Formula  Symmetry  System  Theory  Remark  Atomic volume [Å^3/atom]  experiment
Na2HCl  R-3m  +1% biaxial strain in the (10-10) plane  PBEsol+D3(BJ)  -  17.5  -
Fe₂SSe  P6̄m2  P = 4 GPa  PBEsol  -  12.4  -
Mg2SnSiN4  C2  +1.2% biaxial strain in the (001) plane  r²SCAN  -  12.3  -
Al₅Cu₃Co  P2/m  P = 6 GPa  r²SCAN  doubtful  14.7  -
Bi₇As₃  Cm  biaxial ε∥ = -1%, (010) plane  PBE  -  32.1  -
Ge₂HfSiN₄O₂  P1  uniaxial strain ε = -1% along [010]  PBE  -  15.1  -
ZnHgTe₂  R3m  biaxial ε∥ = -1.2%, (0001) plane  PBE  -  33.0  -
Hg₂Sn₄Se₃Te₃  P2/m  P = 4 GPa  PBEsol  -  25.8  -
LaPd2Ge2  I4/mmm  -3% uniaxial strain along [001]  SevenNet-l3i5 (machine-learned potential)  -  19.8  -
Cu2PF  R-3m  -  PBEsol  -  12.2  -
CuGaW2O8  P2  -3.6% uniaxial strain along [001]  PBEsol  -  10.5  -
LiCuH2  P63/mmc  -  MACE-MPA-0 (machine-learned potential)  -  7.6  -
antifluorite copper(I) selenide  -  -  r²SCAN  -  16.1  Cu2Se (F-43m): volume = 16.60 Å³/atom (diffraction)
Nb₃P  I4̄2m  P = 10 GPa  PBEsol  -  15.4  -
NbBSi₂  R3m  -  PBEsol  -  13.6  -
Sn₂CGe  Pmm2  -  PBEsol  -  21.2  -